Calculated properties

Task: estimate the PET-OMat-S (machine-learned potential) result for Co7Fe3 (P3m1, trigonal).
Answer: average volume per atom 11 Å³/atom

In experiments on WO2 (P21/c) at ambient pressure, the volume is 11.09 Å³/atom (diffraction).
Q: What does MACE-MPA-0 (machine-learned potential) give for WO2 (tungsten dioxide) (Fm-3m, cubic) (P = 6 GPa)?
A: The average volume per atom is 10 Å³/atom.

Experimentally, Pd (Fm-3m) has a volume of 14.75 Å³/atom (diffraction).
Q: What does AM05 give for Pd (palladium) (Cmcm, orthorhombic)?
A: The average volume per atom is 15 Å³/atom.

Task: estimate the PET-MAD-S 1.6 (machine-learned potential) result for ordered Al0.5Ga0.5P0.75As0.25 (Pm, monoclinic) (P = 2 GPa).
Answer: average volume per atom 21 Å³/atom

Task: estimate the GGA-PBEsol result for CaIn2 (P63/mmc, hexagonal) ((10-10) biaxial strain, ε = +1%).
Answer: average volume per atom 27 Å³/atom

As measured, unstrained HgTe (F-43m) has a volume of 33.50 Å³/atom (diffraction).
Task: estimate the Stillinger-Weber (force field) result for HgTe (F-43m) (-1.6% uniaxial strain along [110]).
Answer: average volume per atom 34 Å³/atom

Q: What does GGA-PBEsol give for CaPb2Ta2 (P4/nmm, tetragonal)?
A: The average volume per atom is 24 Å³/atom.

Task: estimate the GGA-PBEsol result for ordered MoSi0.5Ge1.5 (Pm, monoclinic) (P = 5 GPa).
Answer: average volume per atom 15 Å³/atom

Q: What does GGA-PBEsol give for CGePb2 (P-4m2, tetragonal)?
A: The average volume per atom is 25 Å³/atom.

Task: estimate the GGA-PBEsol result for Pt7Rh3 (P3m1, trigonal).
Answer: average volume per atom 15 Å³/atom

Experiment gives unstrained GaN (P63mc) a volume of 11.52 Å³/atom (diffraction).
Q: What does GFN1-xTB (tight binding) give for wurtzite gallium nitride ((0001) biaxial strain, ε = -1%)?
A: The average volume per atom is 13 Å³/atom.

Task: estimate the DFT-LDA result for LuInTa2O8 (P2) (-1.5% biaxial strain in the (001) plane).
Answer: average volume per atom 12 Å³/atom